compound	symmetry	case	experiment	theory	mean atomic volume [Å³/atom]
orthorhombic BaI2	#62	-	volume 42.18 Å³/atom (diffraction)	PBEsol+D3	40.1
PtCu	Amm2	-	-	GGA-PBE	14.8
Ni6AuCu2Sn3	P-3m1	+2% biaxial strain in the (0001) plane	-	GGA-PBEsol	13.7
In4AlP2As3	I-4m2	-	-	GGA-PBEsol	25.9
rhombohedral ordered PbS0.2Se0.8	#166	-	-	GGA-PBE	29.4
K2Ag2SeTe	P4mm	+1% biaxial strain in the (001) plane	-	GGA-PBEsol	27.3
hexagonal BeCuAs	#194	-	-	revPBE	14.8
tetragonal Al2CuRu	#123	-	-	LDA	12.8
hexagonal ordered Si0.5Ge0.5	#187	-	-	GGA-PBEsol	21.4
orthorhombic ZrSrO3	#74	-	ZrSrO3 (Pnma): volume 13.79 Å³/atom (diffraction)	rigid-ion Morse (force field)	14.1
monoclinic ordered In0.25Ga0.5Al0.25As	#8	-	-	PET-OMAD-S (machine-learned potential)	24.1
β-GaSe	-	-	volume 24.13 Å³/atom (diffraction)	LDA	23.8
tetragonal Nb2ZnSe6	#136	4 GPa	-	GGA-PBEsol	22.2
A15 Ti3Sb	-	-	volume 17.76 Å³/atom (diffraction)	GGA-PBE	17.8
Ga4PAs3	I-42m	-	-	LDA	21.7
tetragonal CoSi	#123	-	-	PET-OMat-S (machine-learned potential)	10.8
trigonal CuCoSbAs	#156	-	-	PET-OMat-S (machine-learned potential)	16.7
trigonal BAlNSb	#156	4 GPa	-	PET-OMAD-S (machine-learned potential)	14.0
monoclinic ordered W0.25Mo0.75SeTe	#6	ε_biax = +1.5% in the (001) plane	-	rev-vdW-DF2	23.5
rhombohedral ordered Si2.5Ge0.5C2	#160	7.5 GPa	-	GGA-PBE	11.6
rutile ZnF2	P42/mnm	-	volume 11.56 Å³/atom (diffraction)	GGA-PBE	12.2
hexagonal NbN	#186	-	NbN (Fm-3m): volume 10.47 Å³/atom (diffraction)	PET-MAD-S 1.6 (machine-learned potential)	13.1
tetragonal TaAlBa2O6	#123	ε_biax = +2% in the (001) plane	-	MACE-MPA-0 (machine-learned potential)	13.7
orthorhombic ordered PbTi0.5Zr0.5O3	#38	-	-	GGA-PBEsol	13.5